Computed values

* monoclinic lithium nickel aluminum oxide Li2NiAl2O5 in Cm: DFT (r2SCAN) bulk modulus B_0 176 GPa
* rhombohedral sodium nickel rhodium oxide Na2NiRhO6 in R3: r2SCAN+U max. atomic moment 1.11 μB, saturation magnetisation μ_0M_s 0.00 T, energy advantage of parallel spin alignment over the best alternative arrangement -9 meV per magnetic atom
* orthorhombic strontium manganese oxide SrMn2O4 in Cmmm: DFT (r2SCAN) max. atomic moment 3.11 μB, saturation magnetisation μ_0M_s 0.00 T, energy advantage of parallel spin alignment over the best alternative arrangement -131.1 meV per magnetic atom
* L12 Pd3Pt in Pm-3m: DFT (PBE) magnetic moment 0.0 μB per atom
* hexagonal GdLuPb intermetallic in P63/mmc: DFT (r2SCAN) formation energy per atom -0.5 eV/atom
* ThTi2O6 in C2/m: DFT (r2SCAN) calculated energy gap 3.4 eV
* CsRbO in P4/nmm: r2SCAN+rVV10 magnetic moment 0.0 μB per atom
* Zr3In in Pm-3m: DFT (PBE) magnetic moment 0.0 μB per atom
* orthorhombic Cs3InSn4 intermetallic in Pmn21: DFT (r2SCAN) formation energy per atom -0.3 eV/atom
* monoclinic ordered BeBr0.5Cl1.5 in C2: hybrid DFT (HSE06) formation energy per atom -1.4 eV/atom
* monoclinic thallium silver oxide TlAg3O3 in P21/c: DFT (r2SCAN) volume 15 A^3/atom
* Cs2LiIrCl6 in P-3m1: hybrid DFT (HSE06) calculated energy gap 3.6 eV
* Mn2SeS in R-3m: r2SCAN+rVV10 ρ 5.02 g cm⁻³, E_hull (compound itself excluded from the hull) 30 meV per atom, cohesive energy per atom 4.16 eV/atom
* KMo2Br7 in Pmmn: r2SCAN+rVV10 ρ 4.52 g cm⁻³, E_hull (compound itself excluded from the hull) 95 meV per atom, cohesive energy per atom 3.26 eV/atom
* AlVO4 in P6422: DFT (PBE) ρ 2.25 g cm⁻³, E_hull (compound itself excluded from the hull) 8 meV per atom, cohesive energy per atom 6.19 eV/atom
* orthorhombic Bi1 Br1 O2 Sr1 in Cmcm: r2SCAN+rVV10 ρ 6.56 g cm⁻³, cohesive energy per atom 4.52 eV/atom
* hexagonal La2O2S in P-3m1: r2SCAN+rVV10 formation energy per atom -3.5 eV/atom; vs lab value: formation enthalpy -1724 kJ/mol (powder, average of compiled experimental values)
* monoclinic Co1 Li1 O6 Si1 V1 in C2, gap: HSE06, wavelength: 589, thickness: 500: r2SCAN+U with independent particles and HSE06's gap variation of the optical absorption onset with polarisation 0.03 eV, absorption coefficient at 589 nm 0.00 per μm, independent-particle electronic dielectric constant 3.91, Abbe number 16.3
* TiCuGa in P63/mmc: DFT (r2SCAN) shear modulus μ 82 GPa, modulus of elasticity in tension 206 GPa
* tetragonal Mn2Co intermetallic in I4/mmm: DFT (r2SCAN) magnetic moment 0.0 μB per atom
* cubic rubidium sodium lead fluoride Rb2NaPbF6 in Fm-3m: DFT (r2SCAN) volume 18 A^3/atom
* orthorhombic gadolinium nickel carbide GdNiC2 in Amm2: DFT (LDA) magnetic moment 0.0 μB per atom
* triclinic rubidium copper chloride Rb3CuCl5 in P-1: r2SCAN+rVV10 formation energy per atom -1.8 eV/atom
* BaTiTe3 in Pnma: r2SCAN+rVV10 ρ 5.99 g cm⁻³, E_hull (compound itself excluded from the hull) 40 meV per atom, cohesive energy per atom 4.23 eV/atom, DOS at E_F 0.139 per eV per atom
* monoclinic Na14Bi5 intermetallic in C2/m: DFT (r2SCAN) formation energy per atom -0.5 eV/atom
* orthorhombic Br3 F3 N3 P3 in Cmc21: r2SCAN+D4 volume 20 A^3/atom; vs lab value: volume 21.12 Å³/atom (diffraction)
* RbNa2LiBe2F8 in P-3m1: DFT (r2SCAN) magnetic moment 0.0 μB per atom
* orthorhombic strontium metavanadate in Cmc21: DFT (r2SCAN) volume 15 A^3/atom; vs lab value: SrV2O6 (Pnma): volume 12.49 Å³/atom (diffraction)
* tetragonal potassium titanium fluoride KTi2F6 in P4/nmm: DFT (r2SCAN) formation energy per atom -3.4 eV/atom
* orthorhombic YMnNi4 intermetallic in Cmmm: DFT (r2SCAN) ρ 7.52 g cm⁻³, E_hull (compound itself excluded from the hull) 6 meV per atom, cohesive energy per atom 4.65 eV/atom, DOS at E_F 0.58 per eV per atom
* orthorhombic manganese cobalt germanide MnCoGe4 in Aea2: DFT (r2SCAN) max. atomic moment 3.35 μB, saturation magnetisation μ_0M_s 0.35 T, unsigned degree of spin polarisation at E_F 52 %, energy advantage of parallel spin alignment over the best alternative arrangement 9 meV per magnetic atom
* cubic Na6 O2 Se1 in Fm-3m, gap: HSE06: the Bethe-Salpeter equation (on r2SCAN's bands, from HSE06's gap) first bright exciton energy (based on the HSE06 gap) 1.53 eV